Calculated properties

We ran optB86b-vdW on the (110) surface of Tl2ReCl2Br4 (C2/m) (film 11.5 angstroms in thickness) (remark: not the ground state) and found that its maximum site-projected spin moment is 2.289 μ_B.

When the (100) surface of PdZn3 (I4/mmm) (film 7.4 angstroms in thickness) is calculated with r²SCAN, the N(E) within ~0.2 eV of EF is 0.276 states/eV per atom.

When ordered Hf0.5Ti0.5V5 (C2/m) is calculated with LDA (VWN) (remark: doubtful: it includes the strain energy of another functional's geometry), the excess enthalpy over a mechanical mixture of Cmmm TiV5 and Cmmm HfV5 is 3.698 meV/atom.

When a neutral nitrogen vacancy (V_{N}) (site 7 of 8) in Sc4InGa3N8 (P3m1) (supercell of 48 atoms) is calculated with GGA-PBEsol (remark: doubtful: the moment doesn't fit the electron count, so bands are partly filled on this k-mesh), the M_tot per cell is 0.875 μ_B and the maximum site-projected spin moment is 0.060 μ_B.

When a (001) slab of PtCu4 (around 7 Å in thickness) is calculated with HSE, the N(E) within ~0.2 eV of EF is 0.224 states/eV per atom.

When BaPdCl4 (Pbcn) is calculated with MS-PBEl (remark: doubtful: it includes the strain energy of another functional's geometry), the enthalpy of formation is -1.5 eV atom⁻¹.

We ran r²SCAN on ScAu8Ag2 (C2/m) and found that its shortest interatomic distance d_min is 2.882 angstrom.

When the (001) surface of Ba2VO4 (I4/mmm) (19.9 Å film) is calculated with r²SCAN, the surface energy γ is 0.4 J m⁻².

When CsRbNa4P2 (Pmm2) is calculated with GGA-PBEsol, the volume per atom is 30 Å³/atom.

When an ultrathin sheet of Zr2SSe2Te (Cm) (2 layers thick) is calculated with rVV10, the energy of cleavage is 0.4 J m⁻².

We ran r²SCAN on the (100) surface of CsK2OsO4 (I-4m2) (film 12.8 angstroms in thickness) and found that its avg. NN distance rNN is 2.186 angstrom, its distance between the top and bottom atomic planes of the slab is 11.47 angstrom and its shortest interatomic distance d_min is 1.796 angstrom.

We ran GGA-PBEsol on AuCu3-type YTl3 (Pm-3m) and found that its volume per atom is 26 Å³/atom. As measured, it has a volume of 25.63 Å³/atom (diffraction).

When the (11-20) surface of RbGaSbH (P3m1) (4.4 Å film) is calculated with r²SCAN, the electron affinity is 2.6 eV.

When the (100) surface of PbTe3 (P4/nmm) (film 8.9 angstroms in thickness) is calculated with PET-OMAD-S (machine-learned potential), the surface energy γ is 0.3 J m⁻².

When an ultrathin sheet of Na2ZrCl6 (R-3) (1L) is calculated with MS-PBEl (remark: doubtful: it includes the strain energy of another functional's geometry), the enthalpy of formation is -1.9 eV atom⁻¹.

We ran r²SCAN on zirconium substituting for molybdenum (Zr_{Mo}) in wolframite-type MgMoO4 (25% Zr doping) and found that its M_tot per cell is 2 μ_B and its maximum site-projected spin moment is 0.723 μ_B.

We ran HSE12 on the (100) surface of CoAuCu4Sn6 (C2/m) (film 18.7 angstroms in thickness) and found that its electron work function is 4.6 eV.

When ZrNb2VN4 (Imm2) is calculated with r2SCAN+SOC, the N(E) within ~0.2 eV of EF is 0.413 states/eV per atom.

When a (110) slab of ScPt2In (ca. 7 Å thick, outermost indium exchanged for aluminum) is calculated with GGA-PBEsol (remark: doubtful), the electron work function is 4.4 eV.

When Mg3Ir2CdSi2 (Cm) is calculated with MACE-MPA-0 (machine-learned potential), the volume per atom is 17 Å³/atom.

When a (10-11) slab of RhPt (approx. thickness: 9 Å, orientation: {533} (parent cubic basis)) is calculated with HSE, the calculated band-gap energy is 0.0 eV.

When cadmium substituting for thallium (Cd_{Tl}) in KTl2TaSe4 (I-42m) (12.5% Cd doping) is calculated with mBEEF (remark: doubtful), the M_tot per cell is 0.998 μ_B and the maximum site-projected spin moment is 0.220 μ_B.

We ran HSE on Cu3SbTe4 (Pmn21) and found that its calculated band-gap energy is 0.0 eV.

When W4C3 (R-3m) is calculated with PET-OMat-S (machine-learned potential), the compression modulus is 323 GPa.